PET-OMat-S (machine-learned potential) gives MgHgZn2Se4 (space group R3m) (remark: without LO-TO splitting) a top optical phonon of 292 cm⁻¹.
HSE06 gives AgCNTe (space group #58) an energy of formation of 0.31 eV per atom.
PBEsol+D3(BJ) predicts that zinc blende CdS (space group #216) has a calculated band gap of 1.06 eV. As measured, CdS (F-43m) has a band gap of 2.42 eV (sphalerite, 298 K).
LDA gives beta-Ga2O3 (space group C2/m) (-2% biaxial strain in the (001) plane) a volume of 10.1 Å³ per atom. Measurements on unstrained Ga2O3 (C2/m) find a volume of 10.44 Å³/atom (273 K, diffraction).
HSE06 gives WC (tungsten carbide) (space group #225) (on the lattice of TiC) (remark: without LO-TO splitting) a top optical phonon of 445 cm⁻¹.
HSE06 predicts that TlMgAlI2Br4 (space group #5) has a calculated band gap of 3.91 eV.
r²SCAN+rVV10 predicts that MgCu4Sn-type MgLaNi4 has an energy of formation of -0.25 eV per atom.
PBEsol predicts that SbSeO (space group I4/mmm) has an energy of formation of -0.70 eV per atom.
SCAN gives Sn2As2Te5 (space group P-3m1) (+1% biaxial strain in the (0001) plane) (remark: doubtful: the gap is so narrow that the bands may be crossed or inverted) a calculated band gap of 0.13 eV.
r2SCAN gives Cd4Te3S (space group #215) a density of 5.510 g/cm³, a mean distance to the nearest neighbour of 2.684 Å, a lattice constant a of 6.387 Å, a mean distance from Te to its 4 nearest neighbours of 2.826 Å and a mean distance from S to its 4 nearest neighbours of 2.598 Å.
PBEsol gives half-Heusler LiInGe a volume of 20.7 Å³ per atom.
r²SCAN+rVV10 gives InClBr2 (space group #8) (remark: doubtful: it includes the strain energy of another functional's geometry) an energy of formation of -1.30 eV per atom.
r2SCAN predicts that the Sr-La-Ag-Bi compound SrLaAg2Bi2 (space group #164) has a volume of 29.5 Å³ per atom.
SevenNet-0 (machine-learned potential) predicts that Ir2PbGe (space group P-6m2) has a volume of 18.8 Å³ per atom.
HSE06 gives the Hg-Rh-Ni-In compound HgRhNiIn (space group #216) (on the lattice of MgRhNiIn) (remark: without LO-TO splitting) a top optical phonon of 204 cm⁻¹.
TASK predicts that SrIn2SnO6 (strontium indium tin oxide) (space group #146) (remark: doubtful) has a hole mass (harmonic mean over directions) of 3.410 m_e.
HSE06 gives CaHgO2 (calcium mercury oxide) (space group #194) a calculated band gap of 3.88 eV.
PBEsol predicts that Cu2Sb-type MnAlGe (at 15 GPa) has a density of states within about 0.2 eV of the Fermi level of 0.523 states/eV per atom, a spin polarisation near the Fermi level of -54.82 % and a largest spin moment on one atom of 1.698 μB. Measurements on MnAlGe (Cu2Sb type, P4/nmm) at ambient pressure find an ordered moment of 1.7 μB (for Mn, M(I) site).
SevenNet-0 (machine-learned potential) predicts that Ba2HgO2Br2 (space group #12) has a volume of 27.9 Å³ per atom.
rVV10 predicts that Be2F3I (space group #8) has a calculated smallest direct gap of 4.435 eV.
r²SCAN+SOC predicts that AuIn2 (space group Fm-3m) (-0.8% uniaxial strain along [111]) has a volume of 23.4 Å³ per atom. In the lab, unstrained AuIn2 (Fm-3m) shows a volume of 22.91 Å³/atom (diffraction).
r2SCAN predicts that the Cu-In-Al compound Cu3InAl2 (space group #123) has a density of 6.937 g/cm³, a mean distance to the nearest neighbour of 2.602 Å, a lattice constant a of 2.973 Å, a lattice constant c of 9.736 Å and a mean distance from the Cu site to its first shell of neighbours of 2.780 Å.
HISS+SOC predicts that TaTi2AlB8 (tantalum titanium aluminum boride) (space group #191) has a density of states within about 0.4 eV of the Fermi level of 0.159 states/eV per atom.
PET-MAD-S 1.6 (machine-learned potential) predicts that CaIn2SiGe (space group #12) has an energy of formation of -0.28 eV per atom.